| Compound | Space group | Case | Functional | Remark | Result | expt. |
|---|---|---|---|---|---|---|
| Li16Nb2N8O | R-3 | - | DFT-PBE | - | formation enthalpy -0.9 eV atom⁻¹ | - |
| WMoP2Cl2 | P-6m2 | - | PBE+D3(BJ) | - | density of states within about 0.2 eV of the Fermi energy 0.679 states/eV per atom | - |
| BaSrHf2O6 | P4/mmm | +3% shear strain between [110] and [001] | DFT-PBE | - | strain energy 3.465 meV atom⁻¹; τ 2.555 GPa | - |
| AlGa2BN4 | Cm | - | HSE06@PBE | - | calculated minimum direct band gap 4.137 eV | - |
| HfTaN2 | Amm2 | +3% uniaxial strain along [001], other dimensions held | DFT-PBEsol | - | average nearest-neighbor distance 2.217 Å; minimum distance from Hf to its nearest neighbors 2.227 Å; largest Hf–ligand distance in the first coordination shell 2.298 Å | - |
| MoHfS4 | P-6m2 | - | r2SCAN+rVV10 | - | mean atomic volume 20 A^3/atom | - |
| Ni | Fm-3m | - | WC | - | density of states within about 0.2 eV of the Fermi energy 1.692 states/eV per atom; mean magnitude of the group velocity on the Fermi surface 2.806 10⁵ m/s; degree of spin polarisation around E_F -78.85 %; highest spin magnetic moment among all atomic sites 0.682 μB | ordered moment 0.6 μB (fcc, for Ni, 0 K, neutron diffraction) |
| Cd3SSeTe | Imm2 | - | LAK | doubtful: it includes the strain energy of another functional's geometry | formation enthalpy -0.7 eV atom⁻¹ | - |
| AsMn2SbO6 | R3m | (0001) in-plane biaxial strain of -1.5% | DFT-PBEsol | - | density of states within about 0.2 eV of the Fermi energy 0.142 states/eV per atom; degree of spin polarisation around E_F 100 %; highest spin magnetic moment among all atomic sites 3.682 μB | - |
| cubic perovskite TiBaO3 | - | - | revPBE | doubtful: it includes the strain energy of another functional's geometry | formation enthalpy -2.9 eV atom⁻¹ | TiBaO3 (P4mm): formation enthalpy -1660 kJ/mol (298 K, Barin's thermochemical tables) |
| ordered TaW0.5Mo0.5P2 | Pmm2 | +1% [100] uniaxial strain | DFT-r2SCAN | - | density of states within about 0.2 eV of the Fermi energy 0.432 states/eV per atom; strain energy 1.126 meV atom⁻¹; uniaxial stress σ (positive in tension) 2.409 GPa | - |
| ordered Ga0.5Al0.5P0.25As0.75 | P-4m2 | - | DFT-PBEsol | - | mean atomic volume 22 A^3/atom | - |
| cubic perovskite HfPbO3 | - | - | DFT (LDA) | - | mean atomic volume 14 A^3/atom | HfPbO3 (Pbam): volume 13.97 Å³/atom (diffraction) |
| Mg4SSeTe2 | P3m1 | - | PET-OMat-S (machine-learned potential) | without LO-TO splitting | maximum zone-center phonon frequency (no LO-TO splitting) 350 cm-1 | - |
| ordered Mg0.4Zn0.6S0.8Se0.2 | R3m | - | DFT-PBEsol | without LO-TO splitting | maximum zone-center phonon frequency (no LO-TO splitting) 399 cm-1 | - |
| CuPt-ordered In0.5Al0.5P | R3m | - | DFT-PBEsol | without LO-TO splitting | maximum zone-center phonon frequency (no LO-TO splitting) 418 cm-1 | - |
| Ag5InPO6 | P312 | - | MACE-MPA-0 (machine-learned potential) | - | mean atomic volume 13 A^3/atom | - |
| Pb2MnTiSi2 | C2/m | - | DFT-PBE | doubtful: it includes the strain energy of another functional's geometry | formation enthalpy 0.2 eV atom⁻¹ | - |
| MnCdO2 | R-3m | (0001) in-plane biaxial strain of +2.25% | LAK | not the ground state | highest spin magnetic moment among all atomic sites 4.523 μB | - |
| HgCs2F4 | I4/mmm | (001) in-plane biaxial strain of +1.5% | DFT (LDA) | - | wavenumber of the lowest-lying optical phonon at the Brillouin zone centre (negative if imaginary) 37.42 cm-1; orientationally averaged electronic relative permittivity ε_r,∞ 2.858 | - |
| ordered In0.5Ga0.5AlO3 | Cm | - | PBE+D4 | - | calculated E_gap 2.9 eV | - |
| Sn3C2Ge | I-4m2 | -0.75% uniaxial strain along [110] | r2SCAN+D3(BJ) | - | calculated E_gap 0.0 eV | - |
| AlPtTa3Nb3 | R3 | (0001) in-plane biaxial strain of +2.25% | PET-OMAD-S (machine-learned potential) | - | mean atomic volume 17 A^3/atom | - |
| Hf2Zr2S3Se5 | P3m1 | +3% biaxial strain in the (0001) plane, other dimensions held | HSE06@PBE | - | calculated minimum direct band gap 2.101 eV | - |
| AlB2-type NbB2 | P6/mmm | -2.4% biaxial strain in the (0001) plane | PET-OMAD-S (machine-learned potential) | - | mean atomic volume 9 A^3/atom | - |
| ordered NiSi0.75Ge0.25 | Pm | - | GFN1-xTB (tight binding) | doubtful: it relaxed to a cell whose proportions differ from the given one's by over 8% | mean atomic volume 14 A^3/atom | - |
| Ag3AsSe3 | R3c | - | PBE0@PBE | - | calculated E_gap 2.1 eV | - |
| ordered Sc0.8In0.2N | C2/m | - | DFT-PBE | - | mean atomic volume 12 A^3/atom | - |
| Cd3PbS2Se2 | Cm | - | DFT-PBEsol | - | mean atomic volume 29 A^3/atom | - |
| Hf2SiN3 | C2/m | - | PET-OMat-S (machine-learned potential) | - | bulk elastic modulus 235 GPa | - |
| SnPd2Li | Fm-3m | - | DFT-PBEsol | - | mean atomic volume 15 A^3/atom | volume 15.36 Å³/atom (diffraction) |
| ordered Hf0.5Ti0.5Si | Pmc21 | - | LDA (VWN) | - | density of states within about 0.2 eV of the Fermi energy 0.280 states/eV per atom | - |